Formula  Space group  System  Method  Calculated direct gap Eg,dir [eV]  measured
ordered Sc₀.₈Al₀.₁In₀.₁N  #166  under 12 GPa pressure  HSE06  2.276  -
InTe (indium monotelluride)  #140  -  LAK  0.725  band gap = 0.4 eV (tetragonal TlSe-type, 77 K, scanning tunnelling spectroscopy)
ScB₂N₃  #63  -  r2SCAN+rVV10  0.656  -
Pb2GaSbO6  P4/mmm  -  PBE  0.577  -
c-boron phosphide  -  +2.25% biaxial (001) strain at constant perpendicular cell length  PBEsol  3.092  BP (F-43m): smallest direct gap = 4.25 eV (film, photo- and electroreflectance)
half-Heusler HfPdSn  F-43m  -  HSE06  1.840  -
lithium copper aluminum oxide (LiCu₃Al₄O₈)  #5  under biaxial strain of -1.5% in the (010) plane  PBE0  3.911  -
ordered Si₀.₅Sn₀.₅  #186  under biaxial strain of +1% in the (0001) plane  HSE06  0.523  -
Sc2InAlO6  R3  -  PBEsol  3.925  -
ScYAlN3  P3m1  -  HSE06  3.796  -
ZrTiO4  F-43m  -  r2SCAN0  6.794  ZrTiO4 (alloy, Pbcn): band gap = 3.65 eV (diffuse reflectance at room temperature)
ordered MoS₁.₅Se₀.₅  -  isolated sheet  PBE0@PBE  2.886  -
GeSe  Cmcm  -  HSE06@PBE  1.149  GeSe (Pnma): smallest direct gap = 1.15 eV (single crystal, room-temperature absorption)
AlB₃N₄  #44  under 1.5 GPa pressure  HSE03  3.898  -
ordered Sn₀.₅Si₀.₅O₂  #22  -  PBE  2.511  -
ordered PbZr₀.₅Ti₀.₅O₃  #123  -  GW (G₀W₀@PBEsol)  2.867  -
orthorhombic perovskite barium zirconium sulfide  -  under biaxial strain of +1% in the (100) plane  r2SCAN  1.084  unstrained BaZrS3 (Pnma): band gap = 1.94 eV (powder)
GeCO₄  #5  using the SiCO₄ cell parameters  LDA  3.407  -
LaYH₆O₆  #174  under biaxial strain of -2.4% in the (0001) plane  PBE  3.861  -
WMoO6  Pm  +2.4% uniaxial strain along [010], other dimensions held  PBE0@PBE  4.489  -
ruthenium iron carbide (RuFe₃C₄)  #146  -  GW (G₀W₀@PBE)  0.590  -
ordered Mg₀.₇₅Zn₀.₂₅O  #65  under biaxial strain of -1% in the (001) plane  HSE06@PBE  5.472  -
GaP (gallium phosphide)  -  -  PBE0@PBE  3.425  smallest direct gap = 2.78 eV (E0 end point of the alloy series)
ordered Sr₀.₅Ca₀.₅HfO₃  #121  under biaxial strain of -3.6% in the (001) plane  PBEsol  4.090  -